First-principles data

orthorhombic TiTaGaAl (space group Pmmm) by vdW-DF-cx → lowest zone-center optical phonon frequency (negative if imaginary) 149.9 cm-1
tetragonal Mg₂ZnO₃ (space group P4/nmm), +3% uniaxial strain parallel to [100] by PBEsol+D3(BJ) → calculated band-gap energy 2.28 eV
orthorhombic ordered CuSn₀.₅Ge₀.₅O₃ (space group Pmm2) by DFT (PBEsol) (remark: not the ground state) → maximum site-projected spin moment 0.680 μ_B
monoclinic Ca₄Co₄BCSi₂ (space group C2/m) by DFT (r2SCAN) → E_f -0.28 eV atom⁻¹
triclinic AgCuZnSiTe₃Se (space group P1) by hybrid DFT (HSE06) → max. Γ phonon freq. (computed cell) 368.1 cm-1, AgCuZnSiSe₄–AgCuZnSiTe₄ mixing energy (I4̄ endmembers as reference) 10.14 meV per atom
tetragonal PtNiSi (space group P4/nmm) by DFT (PBEsol) → E_f -0.71 eV atom⁻¹
Co4Si (space group I4/m) by DFT (r2SCAN) → E_f -0.13 eV atom⁻¹
orthorhombic RbAgH₂I₄ (space group I222) by MACE-MPA-0 (machine-learned potential) → atomic volume 36.3 Å3/atom
trigonal Si₅Ge (space group P3m1) by BLYP (remark: doubtful: it includes the strain energy of another functional's geometry) → E_f 0.03 eV atom⁻¹
tetragonal Mo₂NiSi₂ (space group P4/mbm) by hybrid DFT (HSE06) → E_f -0.31 eV atom⁻¹
tetragonal AuGaTe₂ (space group I4̄2d) by DFT (PBEsol) → Hill shear modulus 20.58 GPa, isotropic Young's modulus in the Voigt–Reuss–Hill (VRH) scheme 54.89 GPa, c11 72.97 GPa, c12 47.13 GPa, c13 46.33 GPa, c33 69.91 GPa
triclinic CsLiTeBrCl₅ (space group P1) by PET-OMAD-S (machine-learned potential) → polycrystalline shear wave velocity 1.247 km/s, Debye temperature from elastic constants 129.8 K
tetragonal Lu₃O₄Br (space group P4/mmm) by optB86b-vdW → E_f -3.37 eV atom⁻¹
L12 Ni₃Ge, (111) biaxial strain, ε = -3% by LDA+SOC → calculated band-gap energy 0.00 eV
rhombohedral Na₄RaP₂ (space group R3̄m), -2% uniaxial strain parallel to [11̄00] by hybrid DFT (HSE06) → calculated smallest direct gap 1.328 eV, E(ε) − E(0) 1.971 meV per atom, applied uniaxial stress (σ > 0 for tension) -1.224 GPa
cubic PtRuAl₂ (space group Fm3̄m) by PET-OMat-S (machine-learned potential) → E_f -0.89 eV atom⁻¹
Ga3AlAs2Bi2 (space group Cmm2) by hybrid DFT (HSE06) (remark: doubtful: it includes the strain energy of another functional's geometry) → E_f -0.21 eV atom⁻¹
rhombohedral rubidium hexafluorotungstate(V) (RbWF₆) (space group R3̄) by DFT (PBEsol) → atomic volume 16.7 Å3/atom
rhombohedral Sr₃VPO₈ (space group R3m), pressurized to 10 GPa by hybrid DFT (HSE06) → calculated band-gap energy 5.83 eV
rhombohedral Lu₆TeO₁₂ (space group R3̄) by hybrid DFT (HSE06) → E_f -3.21 eV atom⁻¹
orthorhombic SrMnIrAs₂ (space group F222) by DFT (r2SCAN) → atomic volume 20.3 Å3/atom
tetragonal Ta₅MoSi₂ (space group P4̄m2) by OFR2 → density of states N(E) averaged over approximately E_F ± 0.2 eV 0.890 states/eV per atom
orthorhombic calcium metatantalate (CaTa₂O₆) (space group Imm2) by DFT (PBEsol) → E_f -3.02 eV atom⁻¹
alpha-magnesium dihydride by DFT (r2SCAN) → bulk modulus B_0 54 GPa; vs experiment: bulk modulus = 45 GPa (TiO2 type)
rhombohedral Mg₃Zn₄O₇ (space group R3m) by DFT (r2SCAN) → calculated smallest direct gap 1.757 eV
cubic YPd₂Sn (space group Fm3̄m), pressurized to 7.5 GPa by PET-OMAD-S (machine-learned potential) → atomic volume 17.7 Å3/atom; vs experiment: YPd2Sn (Fm-3m) at ambient pressure: volume = 18.96 Å³/atom (diffraction)
tetragonal AgCu₂PS₄ (space group I4̄2m) by DFT (r2SCAN) → calculated band-gap energy 1.63 eV
trigonal CV₂ (space group P3̄m1), -1.2% uniaxial strain parallel to [112̄0] by DFT (LDA) → lowest zone-center optical phonon frequency (negative if imaginary) 211.9 cm-1
Au3Cu5 (space group Cmmm), at 6 GPa by r2SCAN+SOC → density of states N(E) averaged over approximately E_F ± 0.2 eV 0.276 states/eV per atom
hexagonal VMoSe₄ (space group P6̄m2) by DFT (r2SCAN) (remark: doubtful: the gap is so narrow that the bands may be crossed or inverted) → calculated band-gap energy 0.10 eV
orthorhombic Hf₂Zr₂CN₃ (space group Pmm2) by DFT (PBEsol) → Debye temperature from elastic constants 595.9 K
orthorhombic TaRh (space group Cmcm) by BEEF-vdW → density of states N(E) averaged over approximately E_F ± 0.2 eV 0.779 states/eV per atom, average Fermi velocity 3.647 10⁵ m/s